LaGeN2F (Cmcm), ε_[100] = -1.6%, uniaxial by r²SCAN → V/N 15.8 Å^3/atom
Ti6Mo2Cu3Ni (I4mm) by EAM (force field) → V/N 15.3 Å^3/atom
Al6Ga3ZrHf2 (Fmmm), biaxial ε_∥ = -0.8%, (001) plane by r2SCAN+SOC → V/N 16.9 Å^3/atom
ordered Ga0.75Al0.25P0.5As0.5 (R3m), biaxial ε_∥ = +1%, (11-20) plane by r2SCAN+D3(BJ)-ATM → V/N 21.6 Å^3/atom
Mo (Fddd) by PBEsol → V/N 15.6 Å^3/atom; vs expt.: Mo (Im-3m): volume 15.58 Å³/atom (diffraction)
NbV2Mo (F-43m) by HISS → V/N 14.7 Å^3/atom
NbBSe (R-3m), ε_[1-100] = +0.75%, uniaxial by rVV10 → V/N 15.5 Å^3/atom
VZr2B4 (Immm), biaxial ε_∥ = +1.2%, (001) plane by HSE06 → V/N 11.0 Å^3/atom
Hg4Zn2Se5Te (P3m1) by HISS → V/N 27.7 Å^3/atom
AlAgAu2 (Cmmm) by HSE03+SOC → V/N 16.8 Å^3/atom
CrB-type YGe (Cmcm) by MS-PBEl → V/N 22.8 Å^3/atom
Cd2ZnSe3 (P3m1), ε_[0001] = -2%, uniaxial by Stillinger-Weber (force field) → V/N 25.6 Å^3/atom